{"compound": "tetragonal barium zirconium titanium oxide (Ba2ZrTiO6)", "space_group": "P4/mmm, #123", "system": "uniaxial strain ∥ [110]: +1.5%", "method": "PBE0", "calculated band-gap energy [eV]": 3.96, "observed": "unstrained Ba2ZrTiO6 (alloy, Pm-3m): band gap 3.3 eV (diffuse reflectance)"}
{"compound": "β-NaFeO2-type MgSiN2", "system": "biaxial ε∥ = +1%, (010) plane", "method": "LDA", "calculated band-gap energy [eV]": 4.11, "observed": "unstrained MgSiN2 (wurtzite-type superstructure, orthorhombic, Pna21): band gap 5.6 eV (powder, X-ray absorption and emission spectroscopy)"}
{"compound": "CdZnSSe", "space_group": "P3m1", "system": "-2.25% biaxial strain in the (0001) plane, other dimensions held", "method": "PBE0", "calculated band-gap energy [eV]": 2.52, "observed": "Cd0.5Zn0.5S0.5Se0.5 (wurtzite, P63mc): band gap 2.43 eV (film, 300 K, optical transmission)"}
{"compound": "monoclinic Sb4S3Se3", "space_group": "Pm, #6", "system": "uniaxial strain ∥ [010]: -0.5%", "method": "HSE06", "calculated band-gap energy [eV]": 1.44, "observed": "Sb4S3Se3 (alloy, Pnma): band gap 1.33 eV (nanostructure, optical absorption)"}
{"compound": "zinc oxide (ZnO)", "method": "PBEsol+D3(BJ)", "calculated band-gap energy [eV]": 0.72, "observed": "band gap 3.35 eV (hexagonal)"}
{"compound": "orthorhombic NiGe", "space_group": "Pnma, #62", "system": "biaxial ε∥ = -3%, (010) plane", "method": "WC", "calculated band-gap energy [eV]": 0.00}
{"compound": "wurtzite MgS", "method": "HSEsol", "calculated band-gap energy [eV]": 4.42}
{"compound": "tetragonal zinc mercury iodide (ZnHgI4)", "space_group": "P-4m2, #115", "system": "+2.4% biaxial strain parallel to (001), zero out-of-plane strain", "method": "PBE+D3(BJ)", "calculated band-gap energy [eV]": 1.52}